crystal & symmetry & measured & functional & remark & result \\
\hline
Zn3BeS4 & I-42m & - & DFT-HSE06 & - & theoretical least direct gap 4.00 eV \\
Nb3Sb5O15 & Pnc2, #30 & - & DFT-HSE06 & - & theoretical least direct gap 2.83 eV \\
Sn3Ti2O10 & P-42_1m, #113 & - & DFT-HSE06 & - & theoretical least direct gap 3.37 eV; theoretical band gap with spin-orbit coupling 3.38 eV \\
chalcopyrite MgSiAs2 & I-42d & band gap = 1.83 eV & DFT-HSE06 & - & theoretical least direct gap 1.81 eV \\
NdTlTe4 & P4/nbm, #125 & - & DFT-HSE06 & 4f levels left out & theoretical least direct gap 1.61 eV; theoretical band gap with spin-orbit coupling 0.51 eV \\
In2AgSbTe2 & Cm, #8 & - & DFT-HSE06 & - & theoretical least direct gap 0.65 eV \\
ordered Hf0.75Zr0.25O2 & P1, #1 & - & DFT-HSE06 & - & theoretical least direct gap 6.05 eV; theoretical band gap with spin-orbit coupling 5.76 eV \\
Bi2Mg2Sr & P-3m1, #164 & - & r2SCANh & - & theoretical least direct gap 1.45 eV; theoretical band gap with spin-orbit coupling 0.84 eV; density 5.76 g/cm³; energy above competing phases -112 meV/atom \\